1. ZnS (P3m1), +2% biaxial strain in the (10-10) plane, other dimensions held: PBEsol electron effective mass m* 0.16 m₀; vs lab value: unstrained ZnS (F-43m): electron mass 0.2 m_e (infrared cyclotron resonance in pulsed fields)
2. VCrN (P-31m): r²SCAN+rVV10 volume per atom 9.8 Å3/atom
3. PtFe15 (Pm-3m), -1% uniaxial strain along [001]: MEAM (force field) volume per atom 11.9 Å3/atom
4. USb2 (P4/nmm): AM05 calculated electronic band gap 0.00 eV; vs lab value: band gap 0 eV (a metal, no gap)